ordered Hf0.6Zr0.4S2 (P-3m1) (sheared by +3% between the [1-100] and [11-20] axes) was studied in PBE+D3(BJ), where its avg. NN distance r_NN equals 2.535 Å, its minimum first-shell distance around S equals 2.532 Å and its longest S–X distance (X = first-shell neighbor) equals 2.563 Å.
Within DFT-PBE, intermetallic PtAu2CdZn4 (R-3m) is found to have a near-Fermi-level density of states (DOS, window half-width ≈ 0.2 eV) of 0.264 states/eV per atom.
Measurements on PbTiO3 (P4mm) find a volume of 12.62 Å³/atom (298 K, diffraction). cubic PbTiO3 (Pm-3m) (optimized from Pm-3m input geometry) was studied in vdW-DF-C09, where its atomic volume equals 12 Å³ per atom.
indium niobium sulfide (InNbS4) (P-6m2) (uniaxial [11-20] strain of +3%) was studied in PBE+D3(BJ), where its average transverse strain equals -1.277 %.
Within PBE+U, lithium cobalt rhodium fluoride (LiCoRhF6) (P4_2nm) is found to have a largest on-site spin moment of 2.790 Bohr magnetons.
Within DFT-PBEsol, Mg2HfGeO6 (R3) (remark: doubtful: it includes the strain energy of another functional's geometry) is found to have a formation energy per atom of -2.7 eV atom⁻¹.
Within DFT-PBE, ordered ZnSe0.5Te0.5 (Pm) (-2.25% biaxial strain in (001), no Poisson relaxation) is found to have a m_h* (harmonic average over directions) of 0.233 m_0.
Experiment gives HfO2 (P21/c) a volume of 11.53 Å³/atom (diffraction). rutile HfO2 was studied in PET-MAD-S 1.6 (machine-learned potential), where its atomic volume equals 13 Å³ per atom.
sodium silver chloride (NaAgCl2) (R-3m) was studied in HSE06@PBE, where its computed band gap equals 4.1 eV.
Within DFT (LDA), lead tin telluride (PbSn4Te5) (I4/mmm) ((100) in-plane biaxial strain of +2%) is found to have a strain energy of 7.510 meV per atom and an avg. in-plane stress (+ = tension) of 1.853 GPa.
intermetallic Fe2PdNi (P4/mmm) (+3% biaxial strain in (001), no Poisson relaxation) was studied in MACE-MPA-0 (machine-learned potential), where its strain energy equals 21.59 meV per atom and its avg. in-plane stress (+ = tension) equals 8.700 GPa.
Within DFT-PBEsol, Pb3S2Se (I4/mmm) is found to have an atomic volume of 27 Å³ per atom.
defect chalcopyrite ZnGa2S4 was studied in GLLB-SC, where its computed band gap equals 3.7 eV.
Within DFT-PBEsol, K3TaNb2O9 (Cmmm) (-1% uniaxial strain along [010]) is found to have a longest Nb–X distance (X = first-shell neighbor) of 1.996 Å and an average transverse strain of 0.271 %.
In experiments on AgCl (Fm-3m), the volume is 21.33 Å³/atom (diffraction). silver chloride (AgCl) (P6_3mc) was studied in DFT-PBE, where its atomic volume equals 28 Å³ per atom.
Within PET-OMat-S (machine-learned potential), La2NiSiO6 (P4/mmm) (remark: without LO-TO splitting) is found to have a highest Γ-point phonon frequency of 856 cm⁻¹.
Within DFT-PBEsol, ordered Ta0.75Nb0.25Co2 (R3m) (spin-unpolarized) is found to have an atomic volume of 12 Å³ per atom.
tungsten vanadium sulfide (WVS4) (P-6m2) was studied in MS2, where its net magnetic moment μ equals 0.2 μB per atom.
intermetallic Zr2PtNi (Amm2) ((001) in-plane biaxial strain of +1.5%) was studied in DFT-PBEsol, where its atomic volume equals 18 Å³ per atom.
Within DFT (LDA), TiGeO4 (P-42_1m) is found to have a m_h* (harmonic average over directions) of 1.701 m_0.
When BaAu5 (P6/mmm) is measured, the volume is 21.23 Å³/atom (diffraction). Within DFT-r2SCAN, intermetallic BaAu5 (P6/mmm) is found to have an atomic volume of 22 Å³ per atom.
tantalum niobium nitride (Ta3Nb4N7) (C2/m) (pressure: 1.5 GPa) was studied in DFT-PBEsol, where its lattice parameter along the a axis equals 13.37 Å, its cell parameter along the b axis equals 3.087 Å, its unit cell dimension c equals 7.663 Å, its density ρ equals 11.47 g/cm^3, its avg. NN distance r_NN equals 2.161 Å and its minimum first-shell distance around Ta equals 2.146 Å.
Within DFT-PBEsol, intermetallic Ni3Ga (Pm-3m) is found to have a lowest optical phonon frequency at Γ (imaginary shown as negative) of 180.8 cm⁻¹.
intermetallic Ni5AuSn2 (Amm2) was studied in PBEsol+SOC, where its near-Fermi-level density of states (DOS, window half-width ≈ 0.2 eV) equals 0.603 states/eV per atom.